Zn2MoO4(SeO3) (P21): theory against experiment

### Density
| source | value | notes |
|---|---|---|
| r2SCAN meta-GGA | 4.53 g/cm³ | calculated |
| HSE06 hybrid DFT | 4.37 g/cm³ | calculated |
| experiment | 4.545 g/cm³ | monoclinic, X-ray density |

### Volume
| source | value | notes |
|---|---|---|
| BEEF-vdW | 15.49 Å³/atom | calculated |
| optB88-vdW | 14.14 Å³/atom | calculated |
| r2SCAN meta-GGA | 13.91 Å³/atom | calculated |
| HSE06 hybrid DFT | 14.42 Å³/atom | calculated |
| DFT (PBEsol) | 13.89 Å³/atom | calculated |
| vdW-DF2 | 15.3 Å³/atom | calculated |
| DFT (PBE) | 15.03 Å³/atom | calculated |
| SCAN | 13.77 Å³/atom | calculated |
| DFT-LDA | 13.06 Å³/atom | calculated |
| PBE+U | 15.14 Å³/atom | calculated |
| PBE0 | 14.37 Å³/atom | calculated |
| MS2 | 13.91 Å³/atom | calculated |
| AM05 | 14.32 Å³/atom | calculated |
| optB86b-vdW | 13.95 Å³/atom | calculated |
| experiment | 13.87 Å³/atom | 293 K, diffraction |